At1 Eu1 Ni1 O6 (P312) | r²SCAN+U | cell volume per atom: 13.4 Å3/atom
Rb4CoO4 (P-1) | r²SCAN+U | cell volume per atom: 20.9 Å3/atom
Ir2 Mg1 Sc3 (P4/mmm) | DFT-r2SCAN | cell volume per atom: 19.4 Å3/atom
PuCl3 (P63/m) | r²SCAN+U | cell volume per atom: 25.6 Å3/atom; vs experiment: volume = 24.99 Å³/atom (diffraction)
Cu1 Zn3 (P6_3/mmc) | DFT-r2SCAN | cell volume per atom: 13.1 Å3/atom
Ba1 Cu1 Fe1 Gd1 O5 (P4mm) | r²SCAN+U | cell volume per atom: 13.0 Å3/atom
Hf2 Rh1 Zn1 (P4/mmm) | DFT-r2SCAN | cell volume per atom: 17.5 Å3/atom
La1 Sc1 Y1 (P3m1) | DFT-r2SCAN | cell volume per atom: 31.4 Å3/atom